DFT results

Q: What does r2SCAN+rVV10 give for Cr2AlB in P63/mmc, #194 (-1.6% uniaxial strain parallel to [11-20])?
A: The density of states within about 0.2 eV of the Fermi energy is 0.811 states/eV per atom, the elastic strain energy is 2.397 meV/atom and the uniaxial stress (tension positive) is -4.196 GPa.

Task: estimate the LDA result for Ba4OSe3 in R-3m, #166.
Answer: E_form -2.21 eV per atom

Q: What does GGA-PBEsol give for IrAu3 in I4/mmm, #139?
A: The Debye temperature from elastic wave velocities is 191.1 K.

Task: estimate the GGA-PBEsol result for K2SrCdBiSb in I212121, #24 (lattice fixed to that of K2CaCdBiSb).
Answer: mean nearest-neighbour distance 3.239 Å and mean Sr-site bond distance (CN = 12) 3.504 Å

Q: What does GFN1-xTB (tight binding) give for Pb4SSe2Te in R3m, #160?
A: The softest optical mode frequency at q = 0 (negative if unstable) is 35.77 cm⁻¹.

Task: estimate the MS2 result for ScIn2N3 in P-3m1, #164 (under biaxial strain of -1.5% in the (0001) plane).
Answer: volume 12.0 Å3/atom

Q: What does LDA give for B2 MoAl?
A: The E_form is 0.11 eV per atom.

Task: estimate the AM05 result for NiCuAg3 in Cm (at 8 GPa).
Answer: volume 13.7 Å3/atom

Q: What does r²SCAN give for TiVC2 in R3m, #160?
A: The softest optical mode frequency at q = 0 (negative if unstable) is 231.5 cm⁻¹.

Task: estimate the r²SCAN result for Sc4GaN5 in R-3m, #166.
Answer: softest optical mode frequency at q = 0 (negative if unstable) 98.82 cm⁻¹ and κ_L perpendicular to c at room temperature 12.31 W/m-K

Q: What does r²SCAN give for Ni2ZrTiO6 in R3, #146?
A: The hole effective mass m_h* harmonically averaged over directions is 1.760 m_e, the largest normal-mode wavenumber at the simulation cell's Brillouin-zone center is 677.8 cm⁻¹, the maximum site-projected spin moment is 1.674 μ_B and the energy of mixing ΔE_mix (reference states: NiTiO3 and NiZrO3, both in space group R-3) is -0.219 meV/atom.

Task: estimate the v2-sregTM result for LaZn2AlGe in Imm2, #44.
Answer: calculated E_gap 0.00 eV

Q: What does r²SCAN give for double perovskite MgLa2GeO6 (pressure: 5 GPa)?
A: The softest optical mode frequency at q = 0 (negative if unstable) is 44.43 cm⁻¹.

In experiments on Sc2Si2O7 (C2/m), the volume is 11.47 Å³/atom (diffraction).
Task: estimate the PET-OMat-S (machine-learned potential) result for thortveitite (Sc2Si2O7) in C2/m, #12.
Answer: volume 11.8 Å3/atom

Task: estimate the DD-r2SCANH result for Al2Se5 in C2/m, #12.
Answer: calculated E_gap 2.27 eV

Task: estimate the WC result for MnCu4In in F-43m.
Answer: net spin moment 0.67 μ_B/atom

Task: estimate the r²SCAN result for Cu3PS4 in Pmn21 (-0.5% biaxial strain in the (010) plane).
Answer: calculated E_gap 1.41 eV

Q: What does GGA-PBEsol give for VNbMo6 in P4/mmm, #123?
A: The bulk modulus B is 260 GPa.

In experiments on HgS (F-43m), the highest zone-centre phonon is 177 cm⁻¹ (film, optical spectra).
Task: estimate the LDA+SOC result for beta-HgS in F-43m, #216 ((001) plane strained biaxially by +3%, remaining dimensions unchanged) (remark: without LO-TO splitting).
Answer: highest phonon wavenumber at q = 0 (without LO–TO splitting) 159 cm⁻¹

Q: What does HSE give for PbZn3Te4 in R3m, #160 (lattice fixed to that of HgZn3Te4) (remark: without LO-TO splitting)?
A: The highest phonon wavenumber at q = 0 (without LO–TO splitting) is 202 cm⁻¹.

Task: estimate the GGA-PBEsol result for GaAlSb2 in Pmm2 (remark: doubtful).
Answer: electron band mass 0.04 m_e

Experiment gives unstrained NiTiO3 (R-3) a volume of 10.08 Å³/atom (diffraction).
Task: estimate the r2SCAN+rVV10 result for ilmenite NiTiO3 in R-3 (+3% uniaxial strain along [1-100]) (remark: not the ground state).
Answer: volume 10.0 Å3/atom

Task: estimate the HSE result for TiTaMo6 in Amm2 (remark: without LO-TO splitting).
Answer: highest phonon wavenumber at q = 0 (without LO–TO splitting) 302 cm⁻¹

Q: What does HSE give for Ag2Ga2Se3Te in C2?
A: The calculated smallest direct gap is 1.323 eV.

Task: estimate the WC result for TaPd2Ni in P4/mmm, #123 (under biaxial strain of -1.2% in the (001) plane).
Answer: density of states within about 0.2 eV of the Fermi energy 1.717 states/eV per atom, Fermi velocity averaged over the Fermi surface 1.784 10⁵ m/s, maximum site-projected spin moment 0.000 μ_B and spin polarization near the Fermi level 15.79 %

Task: estimate the mBJ result for CdGaPSe in R3m, #160.
Answer: calculated smallest direct gap 1.725 eV

Q: What does HSE give for Sr2Zn3HgAl4 in Amm2, #38?
A: The density of states within about 0.4 eV of the Fermi energy is 0.309 states/eV per atom, the largest normal-mode wavenumber at the simulation cell's Brillouin-zone center is 256.4 cm⁻¹ and the energy of mixing ΔE_mix (reference states: SrZn2Al2 and SrHg2Al2, both in space group I4/mmm) is -7.349 meV/atom.

Task: estimate the r²SCAN result for Mg3Cd3S4Se2 in P4mm, #99.
Answer: E_form -1.13 eV per atom

Q: What does GGA-PBEsol give for Pd3HgO6 in Cmmm (on the lattice of Pd3ZnO6)?
A: The density of states within about 0.2 eV of the Fermi energy is 0.204 states/eV per atom.

Task: estimate the AM05 result for Ta8AlGaGe2 in P422, #89 (under biaxial strain of +2.4% in the (001) plane).
Answer: density of states within about 0.4 eV of the Fermi energy 0.628 states/eV per atom

Task: estimate the LDA result for TiSiC2 in P3m1, #156.
Answer: hole effective mass m_h* harmonically averaged over directions 0.296 m_e, VRH shear modulus G 78.86 GPa, polycrystalline Young's modulus (Hill) 207.4 GPa, stiffness matrix element C11 359.8 GPa and stiffness matrix element C12 139.6 GPa

Q: What does GGA-PBEsol give for Ga3AlP2As2 in Fmm2, #42 (+1.8% shear, axes [010] and [001])?
A: The calculated E_gap is 1.07 eV.